Simulation summary

Calculations on PtPdSi$_{2}$ (Pmn2$_{1}$) with PET-MAD-S 1.6 (machine-learned potential) yield a volume of 14.9 A^3/atom.

Calculations on Mo2Cr (I4/mmm) with PET-OMat-S (machine-learned potential) yield a volume of 14.4 A^3/atom.

With PBEsol, we obtain for wurtzite InN (P63mc) a volume of 15.4 A^3/atom. As measured, it has a volume of 15.39 Å³/atom (diffraction).

Calculations on rock salt lead telluride (Fm-3m) with PBEsol yield a volume of 33.2 A^3/atom. Experiment gives it a volume of 33.36 Å³/atom (120 K, diffraction).

With r2SCAN, we obtain for BaMoS$_{4}$ (I4$_{1}$/a) a volume of 28.6 A^3/atom.

With SevenNet-0 (machine-learned potential), we obtain for NdB$_{4}$C$_{2}$ (P4/mmm) (remark: doubtful: it relaxed to a cell whose proportions differ from the given one's by over 8%) a volume of 9.7 A^3/atom.

Calculations on TiVS$_{4}$ (P2/m) with PBE+D3(BJ) yield a volume of 16.9 A^3/atom.

Calculations on NbVC (P3m1) with PBEsol yield a volume of 12.2 A^3/atom.

Calculations on ordered Mg$_{0.5}$Cd$_{0.25}$Zn$_{0.25}$O (P4mm) with PBEsol yield a volume of 10.6 A^3/atom.

With r2SCAN, we obtain for LaYNb$_{2}$O$_{8}$ (C2) a volume of 13.1 A^3/atom.

Calculations on NbMoAs$_{2}$ (P2$_{1}$/m) with PBE yield a volume of 17.3 A^3/atom.

With EAM (force field), we obtain for Ti$_{4}$Fe$_{3}$Co (Im-3m) a volume of 14.1 A^3/atom.

With SevenNet-l3i5 (machine-learned potential), we obtain for ordered Hf$_{2}$Al$_{0.25}$Ga$_{0.75}$ (P422) a volume of 20.0 A^3/atom.

With PBE+D3(BJ), we obtain for TeSe (C2) a volume of 28.1 A^3/atom.

Calculations on Cu3Al2 (C2/m) with EAM (force field) yield a volume of 12.7 A^3/atom.

Calculations on TiSiN$_{2}$O (P2$_{1}$) with AM05 yield a volume of 14.2 A^3/atom.

With MACE-MPA-0 (machine-learned potential), we obtain for RhCo$_{4}$ (Immm) a volume of 11.8 A^3/atom.

Calculations on AgCuSn (I4/mmm) with PET-OMat-S (machine-learned potential) yield a volume of 18.8 A^3/atom.

Calculations on ordered Sb$_{2}$Se$_{1.5}$S$_{1.5}$ (P2/m) with r²SCAN+rVV10 yield a volume of 25.8 A^3/atom.

With GFN1-xTB (tight binding), we obtain for InGaAl4P4As2 (C2) a volume of 22.4 A^3/atom.

Calculations on Zn2InAl2GaO8 (Cm) with MACE-MPA-0+D3(BJ) (machine-learned potential) yield a volume of 10.9 A^3/atom.

With PBE+D3(BJ), we obtain for BiSb$_{3}$Se$_{4}$Te$_{2}$ (Pm) a volume of 28.4 A^3/atom.

With PET-OMat-S (machine-learned potential), we obtain for ordered Cd$_{0.5}$Zn$_{0.5}$Te (I-42d) a volume of 32.8 A^3/atom.

With revPBE, we obtain for CaMgF$_{4}$ (P4/mmm) a volume of 12.7 A^3/atom.

Calculations on chalcopyrite ZnGeP2 (I-42d) with PET-OMat-S+D3(BJ) (machine-learned potential) yield a volume of 19.7 A^3/atom. In experiments on it, the volume is 20.05 Å³/atom (diffraction).

With PBE, we obtain for Co$_{4}$AlFe$_{3}$ (Im-3m) a volume of 11.5 A^3/atom.

With MACE-MPA-0 (machine-learned potential), we obtain for ordered In$_{0.5}$Ga$_{0.25}$Al$_{0.25}$Sb (R3m) a volume of 32.9 A^3/atom.

With PBEsol, we obtain for In$_{3}$Al$_{3}$AsP$_{5}$ (Cm) a volume of 23.2 A^3/atom.

Calculations on ordered Hf$_{0.5}$Zr$_{0.5}$S$_{2}$ (P2/m) with PBE+D3(BJ) yield a volume of 21.7 A^3/atom.

With SevenNet-l3i5 (machine-learned potential), we obtain for Y$_{3}$InAlN$_{5}$ (Imm2) a volume of 13.4 A^3/atom.

With WC, we obtain for In2BiGaO6 (R3) a volume of 12.8 A^3/atom.

Calculations on Ge$_{2}$SiC (P3m1) with PBEsol yield a volume of 15.9 A^3/atom.